First-principles data

## orthorhombic LuFeO₃
rVV10 results
a-axis lattice constant: 5.644 Å
b lattice parameter: 7.624 Å
lattice parameter c: 5.238 Å
measured: a = 5.547, b = 7.565, c = 5.213 Å (diffraction, on the paper's own axes)

## Ta (Im-3m)
optB86b-vdW results
a-axis lattice constant: 3.295 Å
measured: a = 3.303 Å (bcc, bulk)

## corundum-type V₂O₃ (#167)
r2SCAN results
a-axis lattice constant: 4.958 Å
lattice parameter c: 13.960 Å
measured: a = 4.952, c = 14.005 Å (corundum, 298 K)

## monoclinic Tl₂SnS₃ (#12)
vdW-DF2 results
a-axis lattice constant: 24.011 Å
b lattice parameter: 4.053 Å
lattice parameter c: 7.737 Å
lattice parameter β: 91.88 deg

## IrGe (Pnma)
r²SCAN+D3 results
a-axis lattice constant: 5.563 Å
b lattice parameter: 3.535 Å
lattice parameter c: 6.267 Å
measured: a = 5.611, b = 3.49, c = 6.281 Å (diffraction, on the paper's own axes)

## NaCl-type LiH
PBEsol results
a-axis lattice constant: 3.979 Å
measured: a = 4.1 Å

## huntite-type YAl₃(BO₃)₄
MS2 results
a-axis lattice constant: 9.276 Å
lattice parameter c: 7.216 Å
measured: a = 9.287 Å

## MoPt2-type VPt₂ (#71)
optB86b-vdW results
a-axis lattice constant: 2.729 Å
b lattice parameter: 3.796 Å
lattice parameter c: 8.370 Å
measured: a = 2.724, b = 8.302 Å (X-ray powder diffraction, on the paper's own axes)